DFT results

formula & symmetry & case & method & remark & volume per atom [A^3/atom] & observed \\
\hline
Al$_{3}$Ir$_{2}$Fe & P4/mmm, #123 & - & MS0 & - & 12.7 & - \\
HgGaSe2 & I4/mcm & at 8 GPa & PET-MAD-S 1.6 (machine-learned potential) & - & 20.6 & - \\
Pd$_{2}$TiZrSi$_{4}$ & Pm, #6 & +0.75% equibiaxial strain in (001) & PET-OMat-S (machine-learned potential) & - & 15.8 & - \\
Cd$_{4}$Hg$_{2}$S$_{3}$Se$_{3}$ & P3m1, #156 & at 3 GPa & Stillinger-Weber (force field) & - & 25.1 & - \\
Ca$_{3}$SiO & Imma, #74 & uniaxially strained by +2% along [100] & HSE06 & - & 21.2 & unstrained Ca3SiO (Pnma): volume = 20.98 Å³/atom (diffraction) \\
K2SrBe2F8 & R-3m & - & HSE06 & - & 13.5 & - \\
Al$_{2}$InAgTe$_{4}$ & I$\bar{4}$, #82 & - & r2SCAN & doubtful: it relaxed to a cell whose proportions differ from the given one's by over 8% & 32.0 & - \\
ZnAg$_{2}$SiS$_{4}$ & Pc, #7 & uniaxially strained by +3% along [010] & HSE06 & - & 21.3 & - \\